Simulation summary

At the GW (G0W0 from PBEsol) level, NaInW2O8 (space group No. 3) shows a calculated smallest direct gap of 4.626 eV.

At the HSEsol level, MgSn2ZnO4 (space group No. 129) (under 4 GPa) shows a calculated smallest direct gap of 1.986 eV.

At the DFT-PBE level, Sr2TiSnO6 (space group No. 225) ((110) biaxial strain, ε∥ = +1%, ε⊥ = 0) shows a calculated smallest direct gap of 2.987 eV.

According to HSE06@PBE, NaLiNb2O6 (space group No. 146) ([0001], [11-20] shear strain component = +3%) has a calculated smallest direct gap of 5.991 eV.

According to DFT-PBEsol, Ag2S (space group Cmcm) (+3% uniaxial strain along [100], other dimensions held) has a calculated smallest direct gap of 1.004 eV. When unstrained Ag2S (P21/c) is measured, the band gap is 1.0 eV (300 K).

According to LDA (VWN), periclase (MgO) has a calculated smallest direct gap of 4.675 eV. Experimentally, it has a band gap of 7.5 eV (rocksalt, approximate value).

At the DFT-HSE06 level, ordered Ge0.125Si0.875 (space group No. 156) shows a calculated smallest direct gap of 1.544 eV.

At the HSE06@PBE level, Cd2Bi2S4IBr (space group No. 8) (+2.4% (001) biaxial strain) shows a calculated smallest direct gap of 2.415 eV.

According to GW (G0W0 from PBE), Al2AsSb (space group Pmn21) (-4.5% uniaxial strain along [010], other dimensions held) has a calculated smallest direct gap of 1.308 eV.

According to DFT-PBEsol, SnGeSi2O8 (space group No. 35) (-2% (001) biaxial strain) has a calculated smallest direct gap of 2.648 eV.

According to rVV10, Na2SrGeS4 (space group I-42m) (+1.5% uniaxial strain along [001]) has a calculated smallest direct gap of 2.434 eV. Experimentally, unstrained Na2SrGeS4 (R3c) has a band gap of 3.8 eV (powder, optical absorption edge).

According to DFT-PBE, rutile GeO2 (space group No. 136) (-2% (001) biaxial strain) has a calculated smallest direct gap of 1.375 eV. Experiment gives unstrained GeO2 (rutile, P42/mnm) a band gap of 4.68 eV.

According to WC, antifluorite Li2Te has a calculated smallest direct gap of 2.990 eV.

According to DFT-PBEsol, GeHf5N8 (space group No. 82) has a calculated smallest direct gap of 1.879 eV.

According to HSE03, Pb3Sn2TiO9 (space group No. 6) (-0.8% (001) biaxial strain) has a calculated smallest direct gap of 3.270 eV.

At the HSE06@PBE level, a two-dimensional crystal of BiSbS3 shows a calculated smallest direct gap of 1.445 eV.

At the DFT-PBEsol level, ordered Ti0.5Hf0.5O2 (space group No. 216) (+1% (001) biaxial strain) shows a calculated smallest direct gap of 4.020 eV.

According to DFT-HSE06, CdGa2SnO6 (space group No. 164) (fixed CdAl2SnO6 cell) has a calculated smallest direct gap of 0.984 eV.

According to PBE+D3(BJ), SnSe2 (space group No. 72) (uniaxial strain ∥ [100]: +1.5%) has a calculated smallest direct gap of 1.371 eV. When unstrained SnSe2 (P-3m1) is measured, the smallest direct gap is 1.62 eV (optical measurement).

According to DFT-r2SCAN, BaHfS3 (space group No. 156) has a calculated smallest direct gap of 1.964 eV.

At the HSE06@PBE level, Mo4SeTe7 (space group Pm) shows a calculated smallest direct gap of 1.249 eV.

At the HSE06@PBE level, rhombohedral KNbO3 (space group R3m) (-0.5% uniaxial strain along [11-20]) shows a calculated smallest direct gap of 5.108 eV.

At the PBE0@PBE level, zinc-blende ZnO shows a calculated smallest direct gap of 3.072 eV. In the lab, it shows a band gap of 3.27 eV (zinc blende).

At the HSE06@PBE level, Hf2ZrO6 (space group No. 164) shows a calculated smallest direct gap of 5.610 eV.